Calculated properties

ordered YSc$_{0.5}$In$_{0.5}$N$_2$ [P4/mmm, #123], (001) biaxial strain, ε$_∥$ = -1.5%, ε$_⊥$ = 0 by BEEF-vdW (remark: without LO-TO splitting) => maximum zone-center phonon frequency (no LO-TO splitting) 480 cm-1
ZrAl$_3$ [Pm-3m, #221], under 12 GPa by DFT (LDA) (remark: without LO-TO splitting) => maximum zone-center phonon frequency (no LO-TO splitting) 385 cm-1
hexagonal diamond Si [P63/mmc] by PET-OMAD-S (machine-learned potential) (remark: without LO-TO splitting) => maximum zone-center phonon frequency (no LO-TO splitting) 500 cm-1; vs observed: highest zone-centre phonon 516 cm⁻¹ (4-layer polytype, powder, Raman at room temperature)
2H-WSe$_2$, biaxial ε$_∥$ = +2.25%, (0001) plane by GFN1-xTB (tight binding) (remark: without LO-TO splitting) => maximum zone-center phonon frequency (no LO-TO splitting) 302 cm-1; vs observed: unstrained WSe2 (P63/mmc): highest zone-centre phonon 310 cm⁻¹ (resonant Raman scattering)
Al5As2Sb3 [R-3m], -3% biaxial strain in the (11-20) plane by DFT-r2SCAN (remark: without LO-TO splitting) => maximum zone-center phonon frequency (no LO-TO splitting) 301 cm-1
Nb$_2$Cr$_3$Mo [R-3m, #166], biaxial ε$_∥$ = -0.5%, (0001) plane by DFT-r2SCAN (remark: without LO-TO splitting) => maximum zone-center phonon frequency (no LO-TO splitting) 396 cm-1
In$_2$BPSb$_2$ [I-4m2, #119] by PET-OMAD-S (machine-learned potential) (remark: without LO-TO splitting) => maximum zone-center phonon frequency (no LO-TO splitting) 481 cm-1
ZrRuTe [F-43m], +0.8% uniaxial strain along [111] by N12 (remark: without LO-TO splitting) => maximum zone-center phonon frequency (no LO-TO splitting) 224 cm-1
1T-NbTe2 [P-3m1] by BEEF-vdW (remark: without LO-TO splitting) => maximum zone-center phonon frequency (no LO-TO splitting) 254 cm-1; vs observed: NbTe2 (monoclinic distorted 1T, C2/m): highest zone-centre phonon 254.1 cm⁻¹ (Raman spectroscopy)
Au2SiS3 [Cc] by DFT-PBEsol (remark: without LO-TO splitting) => maximum zone-center phonon frequency (no LO-TO splitting) 559 cm-1
BaPdAlIn [R3m, #160], in the BaPdZnIn lattice by DFT-r2SCAN (remark: without LO-TO splitting) => maximum zone-center phonon frequency (no LO-TO splitting) 265 cm-1
Cd2ZrN2 [P-3m1] by PET-OMAD-S (machine-learned potential) (remark: without LO-TO splitting) => maximum zone-center phonon frequency (no LO-TO splitting) 564 cm-1
Cu2ZnSiSe2Te2 [Fmm2], +2% uniaxial strain along [001], other dimensions held by DFT-r2SCAN (remark: without LO-TO splitting) => maximum zone-center phonon frequency (no LO-TO splitting) 365 cm-1
Sr2SnPbSi [Pm], +2.4% biaxial strain in the (010) plane, other dimensions held by DFT-HSE06 (remark: without LO-TO splitting) => maximum zone-center phonon frequency (no LO-TO splitting) 272 cm-1
wurtzite GaAs [P6$_3$mc, #186], (11-20) biaxial strain, ε$_∥$ = +3%, ε$_⊥$ = 0 by GFN1-xTB (tight binding) (remark: without LO-TO splitting) => maximum zone-center phonon frequency (no LO-TO splitting) 200 cm-1; vs observed: GaAs (P63mc): highest zone-centre phonon 267 cm⁻¹ (nanostructure, Raman scattering at room temperature)
PbCdSn2Te4 [P2/m], -2.4% uniaxial strain along [001], other dimensions held by DFT-r2SCAN (remark: without LO-TO splitting) => maximum zone-center phonon frequency (no LO-TO splitting) 122 cm-1
Ca2Si [Fm-3m] by DFT (LDA) (remark: without LO-TO splitting) => maximum zone-center phonon frequency (no LO-TO splitting) 231 cm-1
CrB-type CaSi [Cmcm], -2% uniaxial strain along [100] by DFT-HSE06 (remark: without LO-TO splitting) => maximum zone-center phonon frequency (no LO-TO splitting) 387 cm-1; vs observed: CaSi (Cmcm): highest zone-centre phonon 355.9 cm⁻¹ (film, micro-Raman at room temperature)
HfV$_2$SiC$_4$ [P3m1, #156] by SevenNet-l3i5 (machine-learned potential) (remark: doubtful: it relaxed to a cell whose proportions differ from the given one's by over 8%; without LO-TO splitting) => maximum zone-center phonon frequency (no LO-TO splitting) 858 cm-1
LaPt$_2$Au [P4/mmm, #123] by DFT-HSE06 (remark: without LO-TO splitting) => maximum zone-center phonon frequency (no LO-TO splitting) 158 cm-1
Ga2Al4N5P [P3m1] by PET-OMat-S (machine-learned potential) (remark: without LO-TO splitting) => maximum zone-center phonon frequency (no LO-TO splitting) 795 cm-1
Mg$_2$SeCl$_2$ [P-3m1, #164] by rev-vdW-DF2 (remark: without LO-TO splitting) => maximum zone-center phonon frequency (no LO-TO splitting) 357 cm-1
ScAlGe [P-62m, #189] by DFT-PBEsol (remark: without LO-TO splitting) => maximum zone-center phonon frequency (no LO-TO splitting) 302 cm-1
delafossite CuAlO$_2$ [R-3m, #166], (10-10) biaxial strain, ε$_∥$ = +1.5%, ε$_⊥$ = 0 by PET-OMat-S (machine-learned potential) (remark: without LO-TO splitting) => maximum zone-center phonon frequency (no LO-TO splitting) 693 cm-1; vs observed: unstrained CuAlO2 (rhombohedral delafossite, R-3m): highest zone-centre phonon 767.2 cm⁻¹ (Raman spectroscopy)